DFT results

trigonal Fe5Pd [P-3m1, #164] | GGA-PBE (remark: not the ground state; doubtful: it includes the strain energy of another functional's geometry) | E_f 0.2 eV/atom
MnP-type PtSi, +1% [100] uniaxial strain | GGA-PBEsol | maximum distance from Si to its first-shell neighbors 2.868 Å | average transverse strain -0.309 %
3R-CaSi2 | GGA-PBEsol | V/N 22 A^3/atom [experimental value: CaSi2 (P-3m1): volume = 22.25 Å³/atom (diffraction)]
monoclinic Ta3IrSi4 [Pm, #6] | GGA-PBEsol | mean distance d_avg of the 3 nearest atoms from the Ir site 2.449 Å
Na2H6SnS6, nanosheet | PBEsol+D3(BJ) (remark: doubtful) | hole eff. mass (directional harmonic avg.) 2.401 m₀
TiPt3SSe7 [P3m1], -1.2% biaxial strain in the (11-20) plane | PBE+D3(BJ) | V/N 20 A^3/atom
trigonal Mg3Sb2, (10-10) plane strained biaxially by -3%, remaining dimensions unchanged | GGA-PBEsol | lowest zone-centre optic mode frequency (negative when imaginary) 80.47 cm^-1
tetragonal Cs2SiCl2F4 [I4/mmm, #139], (110) plane strained biaxially by +1%, remaining dimensions unchanged | vdW-DF-C09 | CBM effective mass 0.57 m₀